DFT results

PBE+D3(BJ) gives an ultrathin sheet of InS (P6₃/mmc, #194) (1-layer) an ionisation energy of 6.41 eV.
HSE06@PBE gives the tetragonal LiInO₂ (110) surface (9.2 Å slab) an ionisation energy of 6.61 eV.
DFT (PBE) predicts that the InGaAsSb (112̄0) surface (R3m, #160) (6.6 Å slab) has an ionisation energy of 4.78 eV.
HSE06@PBE predicts that the (110) surface of zinc-blende InP (F-43m) (6.3 Å film) has an ionisation energy of 5.62 eV. Measurements on the (110) surface of InP (F-43m) find an ionisation energy of 5.85 eV ((110) face, photoemission).
DFT-LDA gives the Ga₂AlAsSb₂ (112̄0) surface (P3m1, #156) (4.2 Å slab) an ionisation energy of 5.30 eV.
HSE06@PBE gives a (110)-oriented slab of InAs (approximately 9 Å thick) an ionisation energy of 5.24 eV.
HSE06@PBE gives the (10-10) surface of wurtzite CdTe (P63mc) (16.2 Å film) an ionisation energy of 5.72 eV. When CdTe (F-43m) is measured, the ionisation energy is 5.9 eV (photoemission threshold).
HSE06@PBE predicts that an ultrathin sheet of Ga₂SeS (R3m, #160) (thickness of 2 layers) (remark: doubtful) has an ionisation energy of 5.83 eV.